First-principles data

[vdW-DF-cx] Zn3CdAl2P2N8 in P1, No. 1: hole mass (harmonic mean over directions) = 1.090 m_e
[LDA] CsKSb2SSe3 in P1, No. 1 (remark: doubtful: it includes the strain energy of another functional's geometry): energy of mixing from K2Sb2SSe3 and Cs2Sb2SSe3 in the P1 structure = 22.62 meV/atom
[PET-OMat-S (machine-learned potential)] CrZnAl2 in I-4m2, No. 119: bulk modulus = 135 GPa
[rVV10] MnS2 in R-3m, No. 166: density of states within about 0.2 eV of the Fermi level = 0.293 states/eV per atom, mean Fermi velocity = 1.944 10⁵ m/s, spin polarisation near the Fermi level = -6.68 %, largest spin moment on one atom = 2.833 μB [observed: MnS2 (pyrite, Pa-3): ordered moment 5 μB (for Mn)]
[MACE-MPA-0+D3(BJ) (machine-learned potential)] CuBO2 in C2/c: volume = 11.0 Å³ per atom
[PET-OMat-S (machine-learned potential)] ZrSi2-type HfSi2: lowest optical phonon at the zone centre (negative if imaginary) = 103.1 cm⁻¹
[r²SCAN] Ba2SrO3 in P-3m1: energy of formation = -2.81 eV per atom
[r²SCAN] CaYAgS3 in C2/m, No. 12: calculated band gap = 0.99 eV
[r²SCAN] AgCdVSO3 in P1, No. 1 (remark: doubtful): hole mass (harmonic mean over directions) = 2.074 m_e
[HSE] ferroelectric LiTaO3 in R3c, No. 161, +4.5% biaxial strain in the (0001) plane: calculated band gap = 5.12 eV [observed: unstrained LiTaO3 (R3c): band gap 4.71 eV (UV absorption edge)]
[MACE-MPA-0 (machine-learned potential)] MgSnTeO6 in P312, No. 149: lowest optical phonon at the zone centre (negative if imaginary) = 116.9 cm⁻¹
[GGA-PBEsol] WAgGa2 in P4/mmm, No. 123 (remark: doubtful: the cell is unstable against strain in DFT): elastic constant C11 = 230.8 GPa, elastic constant C12 = 81.03 GPa, elastic constant C13 = 140.2 GPa, elastic constant C33 = 263.9 GPa, elastic constant C44 = 61.20 GPa